| crystal | symmetry | system | expt. | method | remark | average volume per atom [Å^3/atom] |
|---|---|---|---|---|---|---|
| GdTh | Pm-3m | - | - | DFT-r2SCAN | not the ground state | 32.7 |
| AgKBr2 | P-3m1 | biaxially strained by +1.5% in the (0001) plane | - | CHGNet 0.3.0 (machine-learned potential) | - | 30.6 |
| Mo2WZrSe2Te6 | Pm | pressure: 8 GPa | - | r2SCAN+rVV10 | - | 22.3 |
| pyrochlore yttrium hafnate | - | - | - | DFT-r2SCAN | - | 13.0 |
| A15 Ta3Sb | - | - | volume = 18.24 Å³/atom (diffraction) | PET-OMAD-S (machine-learned potential) | - | 18.0 |
| Pt2MnGa | Fm-3m | - | - | DFT-PBEsol | - | 14.5 |
| rock salt germanium monosulfide | - | - | GeS (Pnma): volume = 20.54 Å³/atom (diffraction) | rev-vdW-DF2 | - | 19.8 |
| t-zirconium dioxide | - | biaxially strained by -1.2% in the (001) plane | unstrained ZrO2 (P42/nmc): volume = 11.13 Å³/atom (diffraction) | CHGNet 0.3.0 (machine-learned potential) | - | 11.5 |
| Ag7Li | Fm-3m | - | - | DFT (LDA) | - | 15.8 |
| TaNb2HfSi4 | Pmm2 | - | - | DFT-PBE | - | 16.4 |
| HgPb2Se3 | P-3m1 | - | - | MACE-MPA-0 (machine-learned potential) | - | 28.0 |
| SnTiBa2O6 | Fm-3m | pressure: 4 GPa | - | PET-OMat-S (machine-learned potential) | - | 13.5 |
| WNbSr2O6 | P4/m | pressure: 4 GPa | - | PET-OMAD-S (machine-learned potential) | - | 12.5 |
| B3As2Sb | P3m1 | -2.4% axial strain in the [0001] direction | - | MACE-MPA-0 (machine-learned potential) | - | 15.2 |
| Ga4Cu3Ba | P4/mmm | biaxially strained by +0.5% in the (001) plane | - | DFT-PBE | - | 19.5 |
| In2RhMn | Fm-3m | pressure: 3 GPa | - | DFT-PBE | - | 17.1 |